With DFT (PBEsol), we obtain for CoNi3Al8 (#221) a computed band-gap energy of 0.00 eV.
Calculations on SiP (#166) with rev-vdW-DF2 yield a computed band-gap energy of 0.37 eV. In experiments on SiP (Cmc21), the band gap is 1.71 eV.
With hybrid DFT (HSE06), we obtain for ordered In0.5Ga0.25Al0.25P0.75Sb0.25 (#8) a computed band-gap energy of 0.92 eV.
Calculations on L10 CrPt (#123) with PBEsol+DMFT yield a computed band-gap energy of 0.00 eV.
With HSEsol, we obtain for FeNi5Ga2 (#139) (remark: doubtful: it relaxed to a cell whose proportions differ from the given one's by over 8%) a computed band-gap energy of 0.00 eV.
With hybrid DFT (HSE06), we obtain for GeSi2 (#119) (under biaxial strain of -2% in the (001) plane) a computed band-gap energy of 0.89 eV.
Calculations on KNaTeBr2Cl4 (#5) with DFT (PBEsol) yield a computed band-gap energy of 2.77 eV.
With MN12-SX, we obtain for Zn2PN3 (#36) a computed band-gap energy of 3.99 eV. Experiment gives it a band gap of 4.2 eV (powder, N K-edge X-ray emission and absorption spectroscopy).
With HISS, we obtain for Ti2N (#58) (using the Zr2N cell parameters) a computed band-gap energy of 0.00 eV.
Calculations on theta-Al2O3 with hybrid DFT (HSE06) yield a computed band-gap energy of 6.58 eV. Experiment gives Al2O3 (C2/m) a band gap of 7.4 eV (θ).
Calculations on TiRu3 (#221) (using the TiCo3 cell parameters) with hybrid DFT (HSE06) yield a computed band-gap energy of 0.00 eV.
Calculations on Cd6BeS7 (#160) with GW (G0W0@r2SCAN) yield a computed band-gap energy of 2.31 eV.